formula	space group	case	measured	functional	remark	result
monoclinic Na2Li2TiS2O2	C2/m	-	-	r2SCAN	-	lattice parameter a 11.70 Å; unit-cell parameter b 3.262 Å; c 8.093 Å; mass density 2.730 g/cc; average nearest-neighbor distance 2.119 Å; conventional unit-cell parameter β 126.6 degrees
monoclinic Zr5TaRu8Ga2	P2/m	+2.4% isotropic strain within the (100) plane	-	r2SCAN	-	lattice parameter a 7.683 Å; unit-cell parameter b 4.608 Å; c 7.993 Å; mass density 9.921 g/cc; average nearest-neighbor distance 2.679 Å; d_min(Ta–first shell) 2.656 Å
ScSbS	P4/nmm	+4.5% uniaxial strain along [001]	-	r2SCAN	-	lattice parameter a 3.968 Å; c 8.584 Å; mass density 4.884 g/cc; average nearest-neighbor distance 2.672 Å; d_min(Sc–first shell) 2.605 Å; distance from Sc to its farthest first-shell neighbor 3.366 Å
tetragonal Sn2TiO4	P4_2/mbc	-	a = 8.492, c = 5.923 Å (X-ray diffraction)	r2SCAN	-	lattice parameter a 8.539 Å; c 5.934 Å; mass density 5.361 g/cc; average nearest-neighbor distance 2.014 Å; d_min(Ti–first shell) 1.975 Å; distance from Ti to its farthest first-shell neighbor 1.984 Å
orthorhombic SiS2	Ibam	-	a = 5.564 Å (structure determination, on the paper's own axes), density = 2.02 g/cm³ (orthorhombic)	HSE06+D3	-	lattice parameter a 5.564 Å; unit-cell parameter b 10.18 Å; c 5.534 Å; mass density 1.954 g/cc; average nearest-neighbor distance 2.126 Å; d_min(Si–first shell) 2.126 Å
Zr3Ti3C2N4	Pmm2	-1.2% uniaxial strain along [010]	-	r2SCAN	-	lattice parameter a 3.160 Å; unit-cell parameter b 4.424 Å; c 9.500 Å; mass density 6.218 g/cc; average nearest-neighbor distance 2.175 Å; d_min(N–first shell) 2.145 Å
orthorhombic Mn3Ir4Ga	Pmmm	-2.4% isotropic strain within the (001) plane	-	PBEsol	doubtful	lattice parameter a 3.479 Å; unit-cell parameter b 3.756 Å; c 7.874 Å; mass density 16.19 g/cc; average nearest-neighbor distance 2.560 Å; d_min(Ga–first shell) 2.560 Å
tetragonal TiNi2Ga	P4/mmm	+0.8% isotropic strain within the (001) plane	-	r2SCAN	-	lattice parameter a 3.046 Å; c 5.530 Å; mass density 7.605 g/cc; average nearest-neighbor distance 2.553 Å; d_min(Ni–first shell) 2.546 Å; distance from Ni to its farthest first-shell neighbor 3.046 Å
orthorhombic WInO4	Cmmm	-	-	r2SCAN	-	lattice parameter a 6.781 Å; unit-cell parameter b 7.007 Å; c 3.062 Å; mass density 8.280 g/cc; average nearest-neighbor distance 1.984 Å; d_min(W–first shell) 1.898 Å
monoclinic Hf2Pd3Au4	C2/m	+0.8% axial strain in the [010] direction	-	r2SCAN	-	lattice parameter a 9.316 Å; unit-cell parameter b 4.029 Å; c 8.699 Å; mass density 15.95 g/cc; average nearest-neighbor distance 2.805 Å; d_min(Pd–first shell) 2.755 Å
orthorhombic Sc4SiPS2	F222	-	-	PBEsol	-	lattice parameter a 7.409 Å; unit-cell parameter b 7.416 Å; c 10.50 Å; mass density 3.489 g/cc; average nearest-neighbor distance 2.613 Å
Co2Pd3Fe	Pmm2	-	-	PBEsol	-	lattice parameter a 2.659 Å; unit-cell parameter b 3.585 Å; c 8.135 Å; mass density 10.55 g/cc; average nearest-neighbor distance 2.540 Å; d_min(Co–first shell) 2.503 Å
triclinic C6H8Al2O4	P-1	-	-	rVV10	-	lattice parameter a 4.991 Å; unit-cell parameter b 5.058 Å; c 8.245 Å; mass density 1.675 g/cc; average nearest-neighbor distance 1.156 Å; d_min(Al–first shell) 1.757 Å
hexagonal Ta4AuC2As	P-6m2	-	-	r2SCAN	-	lattice parameter a 3.260 Å; c 12.63 Å; mass density 14.57 g/cc; average nearest-neighbor distance 2.337 Å; d_min(Ta–first shell) 2.183 Å; distance from Ta to its farthest first-shell neighbor 2.221 Å
rhombohedral Li2TeI6	R-3	-	-	HSE06+D3	-	lattice parameter a 7.290 Å; c 21.03 Å; mass density 4.647 g/cc; average nearest-neighbor distance 2.941 Å
PbSnMgTe3	C2	-	-	HSE06	-	lattice parameter a 7.730 Å; unit-cell parameter b 13.31 Å; c 4.422 Å; mass density 6.523 g/cc; average nearest-neighbor distance 3.047 Å